{"compound": "antiferroelectric orthorhombic lead hafnate", "system": "fluorine at the oxygen position", "method": "a hydrogen-like model (on r²SCAN+rVV10's band mass)", "remark": "a hydrogen-like estimate", "dopant donor level below the conduction-band bottom, by HSE06 [eV]": 0.00, "defect's deepest level by HSE06, from the nearer band edge [eV]": 0.00}
{"compound": "Cs2MgCl4", "space_group": "I4/mmm, No. 139", "method": "r²SCAN+rVV10", "volume [Å³ per atom]": 31, "measured": "Cs2MgCl4 (Pnma): volume 34.72 Å³/atom (diffraction)"}
{"compound": "orthorhombic zinc silicon nitride", "method": "r²SCANh", "net moment [μB per atom]": 0.0}
{"compound": "Sc2NiAl4Ge2", "space_group": "I4/mmm, No. 139", "system": "(1 1 6)-oriented surface, nonmagnetic calculation", "method": "r2SCAN meta-GGA", "work function [eV]": 4.2}
{"compound": "CaSn2Bi2", "space_group": "R-3m, No. 166", "system": "hydrogen interstitial defect", "method": "r2SCAN meta-GGA", "change of the cell's net moment with one H atom added [μB]": 0.00}
{"compound": "NaSrInO3", "space_group": "C2/m", "system": "interstitial H", "method": "the study of a defect in HSE06 (with r²SCAN's lattice and size correction)", "formation energy of interstitial H⁺ at the valence-band top, from H2 gas, by HSE06 [eV]": -1.85}
{"compound": "TiNbO3", "space_group": "R-3, No. 148", "method": "r2SCAN meta-GGA", "volume [Å³ per atom]": 11}
{"compound": "ZnInGaP4H4", "space_group": "P-421m, No. 113", "method": "HSE06 hybrid DFT", "theoretical band gap [eV]": 2.6}
{"compound": "MnGaGe", "space_group": "P4/nmm, No. 129", "system": "(1 0 0)-oriented surface", "method": "r2SCAN meta-GGA", "work function [eV]": 4.2}
{"compound": "BiZn6IO12", "space_group": "R-3", "method": "HSE06 hybrid DFT", "theoretical band gap [eV]": 2.6}
{"compound": "AlIrV2O8", "space_group": "C2/m, No. 12", "system": "(1 1 0)-oriented surface", "method": "r²SCAN+U", "adsorption energy of H2O on a metal or metalloid ion [eV]": -1.39, "adsorption energy of NH3 on a metal or metalloid ion [eV]": -2.04, "adsorption energy of H2O on a metal or metalloid ion less that of NH3 [eV]": 0.65}
{"compound": "Si2O(BO3)2", "space_group": "P321, No. 150", "system": "fluorine interstitial defect", "method": "the study of a defect (r²SCAN, against HSE06's band edges, with one trapped carrier's self-interaction removed)", "defect's formation energy in mid-gap, under the growth that favours it [eV]": 0.67, "mid-gap cost of interstitial F from its element [eV]": -1.88}
{"compound": "Pb6Y2HfSn2Te13", "space_group": "P-1, No. 2", "method": "r²SCAN+rVV10", "density [g/cm³]": 7.02, "cohesive energy [eV/atom]": 3.79}
{"compound": "Fe2Co2GaTe", "space_group": "P-6", "method": "r2SCAN meta-GGA", "volume [Å³ per atom]": 16}
{"compound": "SbB7O12", "space_group": "P-1, No. 2", "method": "HSE06 hybrid DFT", "theoretical band gap [eV]": 6.1}
{"compound": "Ra4CuAsS3", "space_group": "P4/nmm", "method": "r2SCAN meta-GGA", "volume [Å³ per atom]": 33}
{"compound": "ThAu2InAl", "space_group": "P4/nmm", "system": "(112) surface", "method": "RPBE", "adsorption energy of N by RPBE [eV]": -1.72}
{"compound": "Na2Cu(SO4)2", "space_group": "P-1, No. 2", "system": "(1 0 -1)-oriented surface", "method": "r²SCAN+U+rVV10", "surface energy [J/m²]": 0.5}
{"compound": "Cs4Pr6OsI13", "space_group": "C2/m", "system": "(22-1) surface", "method": "r²SCAN+rVV10", "surface energy [J/m²]": 0.2}
{"compound": "Ta3WNi2N", "space_group": "I41/amd, No. 141", "method": "r2SCAN meta-GGA", "energy of formation [eV per atom]": -0.6}
{"compound": "Cs2AcF5", "space_group": "Pnma, No. 62", "method": "r2SCAN meta-GGA", "theoretical least direct gap [eV]": 6.96}
{"compound": "Ag8AuTa7F48", "space_group": "C2/m, No. 12", "method": "r2SCAN meta-GGA", "volume [Å³ per atom]": 14}
{"compound": "BaTa16Re6As4", "space_group": "P4/mmm, No. 123", "method": "r²SCAN+rVV10", "energy of formation [eV per atom]": -0.5}
{"compound": "CuPS3", "space_group": "P42/mnm, No. 136", "method": "HSE06 hybrid DFT", "net moment [μB per atom]": 0.0}
{"compound": "LiCuZnGeS4", "space_group": "I-4, No. 82", "method": "HSE06 hybrid DFT", "theoretical band gap [eV]": 2.9}
{"compound": "FeNi4Al", "space_group": "P4/mmm, No. 123", "method": "r2SCAN meta-GGA", "volume [Å³ per atom]": 11}
{"compound": "Ti6PtCd", "space_group": "Pm-3, No. 200", "method": "r2SCAN meta-GGA", "net moment [μB per atom]": 0.0}
{"compound": "AlN", "space_group": "Fm-3m", "method": "r²SCAN+rVV10", "density [g/cm³]": 4.17, "energy above competing phases [meV/atom]": 145, "cohesive energy [eV/atom]": 5.81, "measured": "AlN (wurtzite, P63mc): density 3230 kg/m³ (300 K), cohesive energy 5.81 eV per atom"}
{"compound": "WO2(SO4)", "space_group": "P21/c, No. 14", "method": "HSE06+D3", "theoretical least direct gap [eV]": 3.83, "theoretical band gap with spin-orbit coupling [eV]": 3.80, "density [g/cm³]": 4.92, "energy above competing phases [meV/atom]": 3}
{"compound": "CaAl2O4", "space_group": "P63", "system": "site: Ca1", "method": "r²SCAN+U, at the ground state's structure", "estimated depth of Ce³⁺'s 5d level below the conduction band [eV]": 0.45}
{"compound": "CsNa2Sb", "space_group": "Pmmn, No. 59", "method": "HSE06+D3", "energy of formation [eV per atom]": -0.5}
{"compound": "ZnBe3O4", "space_group": "I-42m, No. 121", "method": "r²SCAN+rVV10", "energy of formation [eV per atom]": -2.6}